Calculated properties

Measurements on PtCr3 (Pm-3n) at ambient pressure find a = 4.706 Å (diffraction). When A15 PtCr<sub>3</sub> (Pm-3n) (at 1.5 GPa) is calculated with r2SCAN, the lattice constant a is 4.629 Å, the density is 11.76 g/cm³, the mean distance to the nearest neighbour is 2.383 Å, the shortest distance from Cr to its first shell of neighbours is 2.314 Å, the longest distance from Cr to its first shell of neighbours is 2.834 Å and the change in volume is -0.530 %. When GaTlSSe (C2/m) (-3% uniaxial strain along [100]) is calculated with r2SCAN+rVV10, the lattice constant a is 10.41 Å, the lattice constant b is 3.907 Å, the lattice constant c is 10.38 Å, the density is 6.376 g/cm³, the mean distance to the nearest neighbour is 2.507 Å and the shortest distance from Se to its first shell of neighbours is 2.643 Å. We ran r2SCAN on Pb3C2Ge (Cm) and found that its lattice constant a is 6.959 Å, its lattice constant b is 12.02 Å, its lattice constant c is 3.931 Å, its density is 8.795 g/cm³, its mean distance to the nearest neighbour is 2.382 Å and its mean distance from Pb to its 2 nearest neighbours is 2.337 Å. We ran r2SCAN on Y2Ni2Te (P-6m2) (+1% biaxial strain in the (0001) plane) and found that its lattice constant a is 4.064 Å, its lattice constant c is 7.849 Å, its density is 6.252 g/cm³, its mean distance to the nearest neighbour is 2.753 Å, its shortest distance from Te to its first shell of neighbours is 3.179 Å and its longest distance from Te to its first shell of neighbours is 3.179 Å. We ran r2SCAN on ZrAlCN (R3m) and found that its lattice constant a is 3.182 Å, its lattice constant c is 15.03 Å, its density is 5.451 g/cm³ and its mean distance to the nearest neighbour is 2.190 Å. We ran r2SCAN on intermetallic CrPt<sub>2</sub>Pd (P4/mmm) and found that its lattice constant a is 3.893 Å, its lattice constant c is 3.887 Å, its density is 15.46 g/cm³ and its mean distance to the nearest neighbour is 2.751 Å. When the cobalt nickel zinc nitride Co<sub>2</sub>NiZnN (P4/mmm) is calculated with r2SCAN, the lattice constant a is 3.730 Å, the lattice constant c is 3.741 Å, the density is 8.166 g/cm³, the mean distance to the nearest neighbour is 2.021 Å and the mean distance from Co to its 2 nearest neighbours is 1.865 Å. When SnHgCuAgS<sub>4</sub> (I-4) is calculated with r2SCAN, the lattice constant a is 5.737 Å, the lattice constant c is 11.15 Å, the density is 5.604 g/cm³ and the mean distance to the nearest neighbour is 2.378 Å. We ran r2SCAN on AlGa<sub>2</sub>NP<sub>2</sub> (I-4m2) and found that its lattice constant a is 3.648 Å, its lattice constant c is 15.36 Å, its density is 3.938 g/cm³, its mean distance to the nearest neighbour is 2.195 Å, its shortest distance from P to its first shell of neighbours is 2.313 Å and its longest distance from P to its first shell of neighbours is 2.317 Å. We ran r2SCAN on Cd<sub>3</sub>SeTe<sub>2</sub> (Imm2) and found that its lattice constant a is 4.543 Å, its lattice constant b is 13.62 Å, its lattice constant c is 6.398 Å, its density is 5.632 g/cm³ and its mean distance to the nearest neighbour is 2.721 Å. We ran r2SCAN on In<sub>2</sub>CuPSe<sub>2</sub> (I-4m2) and found that its lattice constant a is 4.148 Å, its lattice constant c is 17.43 Å, its density is 5.340 g/cm³ and its mean distance to the nearest neighbour is 2.489 Å. Experimentally, NbCr2 (Fd-3m) has a density of 7.7 g/cm³. We ran r2SCAN on intermetallic NbCr<sub>2</sub> (I4<sub>1</sub>/amd) and found that its lattice constant a is 4.885 Å, its lattice constant c is 6.923 Å, its density is 7.915 g/cm³, its mean distance to the nearest neighbour is 2.583 Å and its mean distance from Nb to its 16 nearest neighbours is 2.898 Å.